Calculated properties

Compound; Space group; Functional; Remark; Cell volume per atom [Å^3/atom]; experiment
BST 50/50 (BaSrTi₂O₆); P4/mmm, no. 123; PBEsol; -; 12.2; -
zirconium titanate (ZrTiO₄); I4̄m2, no. 119; PET-OMAD-S (machine-learned potential); -; 12.7; -
Fe7 Nb1 Ta5; R3m, no. 160; PBEsol; -; 13.5; -
cubic barium metastannate; -; r²SCAN; -; 14.1; volume 13.87 Å³/atom (diffraction)
ε-tantalum(III) nitride; P6̄2m, no. 189; PET-OMat-S (machine-learned potential); -; 11.6; volume 11.34 Å³/atom (diffraction)
MgCd3O4; Pm; MACE-MPA-0+D3(BJ) (machine-learned potential); -; 15.3; -
Ge3 Sn1; I4̄2d, no. 122; MACE-MPA-0 (machine-learned potential); -; 21.6; -
Al3 Ga1 P1 Sb3; Cm, no. 8; PBEsol; -; 26.7; -
Si3 Sn1; C2/m, no. 12; PBEsol; -; 23.1; -
Ti2GeO6; C222; SevenNet-l3i5+D3(BJ) (machine-learned potential); -; 18.9; -
1T-chromium ditelluride; -; rev-vdW-DF2; -; 25.2; -
wurtzite aluminium nitride; P6₃mc, no. 186; LDA; -; 10.3; volume 10.43 Å³/atom (diffraction)
Al2 Ga1 In9 Se9 Te3; P31m, no. 157; PBE+D3(BJ); -; 29.1; -
wolframite indium orthotantalate; P2/c, no. 13; PBEsol; -; 12.1; volume 11.98 Å³/atom (diffraction)
In2 Se1 Te1; Cm, no. 8; PBE+D3(BJ); -; 32.2; -
Ge1 O4 Si1; Cmmm, no. 65; SevenNet-0 (machine-learned potential); -; 8.9; -
B2 Pb1 V5; I4/mcm, no. 140; PET-OMAD-S (machine-learned potential); -; 12.7; -
S1 Se1 Si1; P3m1, no. 156; PET-MAD-S 1.6+D3(BJ) (machine-learned potential); -; 19.6; -
C49 titanium disilicide; -; PBEsol; -; 13.9; TiSi2 (Fddd): volume 14.14 Å³/atom (diffraction)
Mg2 N4 Si1 Sn1; Pm, no. 6; PBEsol; -; 12.3; -
lonsdaleite (carbon); P6₃/mmc, no. 194; GFN1-xTB (tight binding); -; 5.6; volume 5.66 Å³/atom (diffraction)
Cd5S2SeTe2; R3m; PET-MAD-S 1.6 (machine-learned potential); -; 29.8; -
C3 Hf2 N1 Ti2; R3̄m, no. 166; PBEsol; -; 10.9; -
Bi3 Co1 Mn1 Sb1; Pm, no. 6; SevenNet-l3i5 (machine-learned potential); doubtful: it relaxed to a cell whose proportions differ from the given one's by over 8%; 24.1; -
chromic anhydride (CrO₃); Ama2, no. 40; r2SCAN+rVV10; -; 13.7; volume 14.71 Å³/atom (diffraction)
tetragonal perovskite strontium hafnium oxide; -; PBE; -; 13.9; -
Pt2Ni3; C2/m; MEAM (force field); -; 12.6; -
C6 Si5 Sn1; Cm, no. 8; r²SCAN; -; 11.2; -
Hg2 S1 Se2 Te1 Zn2; R3m, no. 160; Stillinger-Weber (force field); -; 25.9; -
Al1 As4 Ga3; Cm, no. 8; MACE-MPA-0 (machine-learned potential); -; 23.6; -
Bi2 S3 Sb2 Te3; C2/m, no. 12; MACE-MPA-0+D3(BJ) (machine-learned potential); -; 29.5; -
hexagonal YH₃O₃; P6₃/m, no. 176; SevenNet-0 (machine-learned potential); -; 8.9; volume 8.59 Å³/atom (diffraction)